Calculated properties

Task: estimate the DFT code (r²SCAN) result for Al-doped 4H-SiC (N_Al = 10^20.5 cm⁻³, T_growth = 2200 °C, anion share = 1).
Answer: log10 of the holes per cm³ 20.50, log10 of the solubility per cm³ 20.65 and supersaturation -0.153 eV

Q: What does r2SCAN meta-GGA give for NaTlCdF6 (space group I4mm)?
A: The density is 6.35 g/cm³, the energy above competing phases is 47 meV/atom and the cohesive energy is 3.40 eV/atom.

Q: What does VASP (PBEsol with hybrid band edges) give for phosphorus-doped ZnTe with a dopant concentration of 10^17.4 cm⁻³, annealed at 400 °C after growth at 930 °C, an anion share of 0.6 and a hydrogen partial pressure of 10^0 bar?
A: The log10 of the holes per cm³ is 17.48, the acceptor level is 0.0447 eV, the log10 of the compensating charge per cm³ is 13.78 and the supersaturation is -0.668 eV.

Q: What does r2SCAN meta-GGA give for CsSr2Pb3F11 (space group Cm)?
A: The formation energy is -3.16 eV/atom.

Task: estimate the DFT code (r²SCAN) result for As-doped GaSe (10^15.3 cm⁻³) grown at 600 °C with an anion share of 1.
Answer: log10 of the holes per cm³ 15.19, acceptor level 0.182 eV, log10 of the solubility per cm³ 17.32 and supersaturation -0.530 eV

Q: What does DFT (PBE) give for BaPt (space group Cmcm)?
A: The volume is 30.1 Å³/atom.
Measurements on BaPt (P63/mmc) find a volume of 30.01 Å³/atom (293 K, diffraction).

Q: What does r2SCAN meta-GGA give for NdNi2Sb2 (space group P4/nmm) (remark: 4f moments left out)?
A: The net magnetic moment is 0.00 μB/atom.

Q: What does r²SCAN+rVV10 give for Tl3TaS4 (space group I-43m)?
A: The formation energy is -0.79 eV/atom.